First-principles data

Formula & Space group & System & Theory & Remark & Result & experiment \\
\hline
Zn$_{7}$MgSSe$_{7}$ & Cm & Cu on the Zn site (Cu$_\text{Zn}$) (site 5 of 5), 14.3% Cu & DFT-LDA & doubtful & net spin moment of the cell 0.296 μB; largest spin moment on one atom 0.084 μB & - \\
IrTi$_{2}$Ge$_{2}$ & C2/m & Zn on the Ge site (Zn$_\text{Ge}$) (4-fold site), 1 in 12 & HSE & - & density of states within about 0.4 eV of the Fermi level 0.415 states/eV per atom & - \\
FeNi$_{3}$ & Cm & - & DFT-LDA & - & density of states within about 0.4 eV of the Fermi level 1.114 states/eV per atom; spin polarisation near the Fermi level -59.10 %; largest spin moment on one atom 2.668 μB & FeNi3 (Pm-3m): ordered moment = 2.75 μB (for Fe, neutron diffraction) \\
Y$_{6}$GeTe$_{3}$Se$_{2}$ (010) & C2/m & 18.6 Å film & HSE12s & - & density of states within about 0.2 eV of the Fermi level 0.450 states/eV per atom & - \\
ilmenite TiNiO$_{3}$ & - & Sr on the Ti site (Sr$_\text{Ti}$), 1 in 8 & r²SCAN & not the ground state & theoretical widest gap near the Fermi level 1.329 eV; theoretical gap between filled and empty levels 0.000 eV & - \\
Au$_{3}$Pt & Pmmm & neutral Pt-on-Au antisite (Pt$_\text{Au}$) (next to 8 Au and 4 Pt), 32-atom cell & r2SCAN+SOC & - & density of states within about 0.4 eV of the Fermi level 0.449 states/eV per atom & - \\
Sr2GaTaO6 & Fm-3m & neutral O vacancy, 40-atom cell & HISS+SOC & - & theoretical widest gap near the Fermi level 3.900 eV; theoretical gap between filled and empty levels 3.900 eV & - \\
MgTi5N6 & C2/m & (010) surface, 13.4 Å film & r²SCAN & - & work function 3.2 eV & - \\